First-principles data

SrIn4Bi2 (C2/m)
functional: PET-OMAD-S (machine-learned potential)
lowest optical phonon at the zone centre (negative if imaginary): 28.96 cm⁻¹

Al6P3As2Sb (P3m1)
functional: GFN1-xTB (tight binding)
volume: 22.0 Å³/atom

Ru2CrV (P4/mmm)
functional: LDA
density of states within about 0.4 eV of the Fermi level: 1.257 states/eV per atom
spin polarisation near the Fermi level: 38.88 %
largest spin moment on one atom: 1.971 μB

ordered In0.5Al0.5As0.25Sb0.75 (P-4m2)
functional: PBEsol
transverse speed of sound in a polycrystal: 2.288 km/s
elastic Debye temperature: 243.8 K

CaCd2C3N6 (C2/m)
functional: AM05
hole mass (harmonic mean over directions): 1.348 m_e
energy of mixing from CdCN2 and CaCN2 in the R-3m structure: -1.677 meV/atom

ordered Cd0.25Hg0.5Zn0.25S (Cm)
functional: PBEsol
bulk modulus: 64 GPa

MnBaSO (P21/m), (010) biaxial strain, ε = -1%
functional: r2SCAN+rVV10
largest spin moment on one atom: 3.844 μB
energy relative to the unstrained cell: 2.061 meV/atom
mean in-plane stress, positive in tension: -1.716 GPa

TiGeO4 (P-421m)
functional: PBEsol
remark: without LO-TO splitting
highest zone-center phonon frequency: 800 cm-1

NbAg3SeTe3 (R3m)
functional: PBEsol+DMFT
largest lasting moment of a d shell in the paramagnet: 0.067 μB
largest instantaneous moment of a d shell: 1.724 μB

SnCu2Ni (P4/mmm)
functional: vdW-DF-C09
formation energy: 0.00 eV/atom
experimental value: SnCu2Ni (alloy, Fm-3m): formation enthalpy = -56.39 kJ/mol (298 K, tin solution drop calorimetry)

HfPtS3Se (Cm)
functional: r2SCAN+rVV10
remark: without LO-TO splitting
highest zone-center phonon frequency: 364 cm-1

ordered Cs0.25K0.25Rb0.5MgBi (I4mm), constrained to the CsKRb2Mg4Sb4 lattice
functional: r²SCAN
remark: doubtful
static dielectric constant: 11.7

Pd2CuSn (I4/mmm), -4.5% biaxial strain in the (010) plane
functional: HSE06
calculated band gap: 0.00 eV

ceria (CeO2) (Fm-3m), +1.5% shear strain between [001] and [110]
functional: r²SCAN
static dielectric constant: 28.5
experimental value: unstrained CeO2 (Fm-3m): static permittivity = 22 (ceramic)

Ga2Pd3Ba (P6/mmm)
functional: PBEsol
resistivity times mean free path, ρλ (in the basal plane): 49.89 10⁻¹⁶ Ω m²
resistivity times mean free path, ρλ (along c): 9.019 10⁻¹⁶ Ω m²
Poisson's ratio (Hill average): 0.306
longitudinal speed of sound in a polycrystal: 4.420 km/s
transverse speed of sound in a polycrystal: 2.336 km/s
elastic Debye temperature: 293.0 K

W2Ti3Si2C7 (R3m)
functional: PBEsol
density of states within about 0.4 eV of the Fermi level: 0.276 states/eV per atom